crystal & symmetry & functional & volume [Å³ per atom] & measured \\
\hline
potassium chromium selenide K$_{2}$CrSe$_{2}$ & Ibam & r2SCAN+rVV10 & 30 & - \\
Cu3Ru4O12 & Cmmm & r²SCAN & 11 & - \\
Ag$_{2}$TeS$_{3}$ & Cc & HSEsol & 23 & volume = 22.90 Å³/atom (diffraction) \\
rubidium silver fluoride RbAgF$_{2}$ & Cmcm & r²SCAN & 19 & - \\
LaYS$_{2}$I$_{2}$ & P2/c & r2SCAN+rVV10 & 36 & - \\
α-lithium azide & - & GGA-PBE & 11 & - \\
lead palladium oxide PbPd$_{2}$O$_{6}$ & P-31m & r2SCAN+rVV10 & 12 & - \\
KAg3Te2 & P321 & r2SCAN+rVV10 & 30 & KAg3Te2 (C2/m): volume = 27.66 Å³/atom (diffraction) \\
lanthanum gold oxide LaAuO$_{3}$ & P2/c & HSE & 15 & LaAuO3 (Pbcm): volume = 15.02 Å³/atom (diffraction) \\
Si2B2O7 & C2 & r²SCAN & 11 & - \\
intermetallic Ac$_{2}$CuIn & P4/mmm & r²SCAN & 31 & - \\
K2MnCrSe4 & I-4 & GGA-PBE & 30 & - \\
CsBaAsS4 & P21/m & GGA-PBE & 33 & CsBaAsS4 (Pnma): volume = 29.52 Å³/atom (220 K, diffraction) \\
PH$_{2}$Cl & Pnma & r2SCAN+D4 & 17 & - \\
tantalum vanadium boride Ta$_{2}$VB$_{2}$ & P4/mbm & GGA-PBE & 12 & - \\
Rb$_{2}$SrP$_{4}$O$_{12}$ & I-4 & HSE & 16 & - \\